Calculated properties

rev-vdW-DF2 gives 2H-MoTe2 (biaxial ε∥ = -2%, (0001) plane) (remark: without LO-TO splitting) a highest Γ-point phonon frequency of 287 cm^-1. Measurements on unstrained MoTe2 (P63/mmc) find a highest zone-centre phonon of 290 cm⁻¹ (micro-Raman).
PBEsol gives Lu2MgN [P6_3/mmc] (remark: without LO-TO splitting) a highest Γ-point phonon frequency of 418 cm^-1.
PBEsol gives AuScO2 [R-3m] (remark: without LO-TO splitting) a highest Γ-point phonon frequency of 663 cm^-1.
PBEsol gives galena (PbS) [Fm-3m] (remark: without LO-TO splitting) a highest Γ-point phonon frequency of 68 cm^-1. As measured, it has a highest zone-centre phonon of 65.04 cm⁻¹ (300 K, zone-centre TO phonon).
PBEsol predicts that Sb4AlNAs4 [I-4] (under uniaxial strain of +1% in the [110] direction, other dimensions fixed) (remark: without LO-TO splitting) has a highest Γ-point phonon frequency of 382 cm^-1.
PBEsol gives Ti2S [P63/mmc] (remark: without LO-TO splitting) a highest Γ-point phonon frequency of 371 cm^-1.
SevenNet-0+D3(BJ) (machine-learned potential) predicts that SrTlO6I [P312] (remark: without LO-TO splitting) has a highest Γ-point phonon frequency of 640 cm^-1.
PBEsol gives ScPtP [P-6m2] (remark: without LO-TO splitting) a highest Γ-point phonon frequency of 355 cm^-1.
PBEsol predicts that Co6MoTi [P4/mmm] (remark: without LO-TO splitting) has a highest Γ-point phonon frequency of 276 cm^-1.
PET-MAD-S 1.6 (machine-learned potential) predicts that Al2In4AsP5 [P3m1] (remark: without LO-TO splitting) has a highest Γ-point phonon frequency of 451 cm^-1.
r2SCAN predicts that MgSi2O5 [Cmcm] (remark: without LO-TO splitting) has a highest Γ-point phonon frequency of 920 cm^-1.
r2SCAN gives ordered GaAs0.8Sb0.2 [I-4m2] (keeping the In5As4Sb lattice) (remark: without LO-TO splitting) a highest Γ-point phonon frequency of 213 cm^-1.
PBEsol predicts that Hf2BiKO6 [P4mm] (remark: without LO-TO splitting) has a highest Γ-point phonon frequency of 786 cm^-1.
PET-OMat-S (machine-learned potential) gives Be2GeSiP4 [I-4] (remark: without LO-TO splitting) a highest Γ-point phonon frequency of 600 cm^-1.
PBEsol gives β-TeO3 (biaxial ε∥ = -1.5%, (11-20) plane) (remark: without LO-TO splitting) a highest Γ-point phonon frequency of 804 cm^-1.
HSE06 gives Zn3HgS2Se2 [Pm] (+3% uniaxial deformation along [100]) (remark: without LO-TO splitting) a highest Γ-point phonon frequency of 309 cm^-1.